We ran PET-MAD-S 1.6 (machine-learned potential) on TiRu<sub>2</sub>Al<sub>3</sub> in Pm and found that its atomic volume is 14.7 A^3/atom.
We ran DFT (PBEsol) on monoclinic wolframite-type CuWO<sub>4</sub> (under biaxial strain of +3% in the (010) plane) (remark: not the ground state) and found that its atomic volume is 11.1 A^3/atom. In experiments on unstrained CuWO4 (P-1), the volume is 11.02 Å³/atom (diffraction).
When Rb<sub>2</sub>Ca<sub>2</sub>SbBi in P4mm (under uniaxial strain of +1.5% in the [100] direction) is calculated with DFT (PBEsol), the elastic strain energy is 0.881 meV atom⁻¹ and the tension-positive uniaxial stress is 0.464 GPa.
When Na<sub>2</sub>TlInBr<sub>4</sub> in P2/m (under uniaxial strain of +1.5% in the [100] direction) is calculated with DFT-LDA, the atomic volume is 28.8 A^3/atom.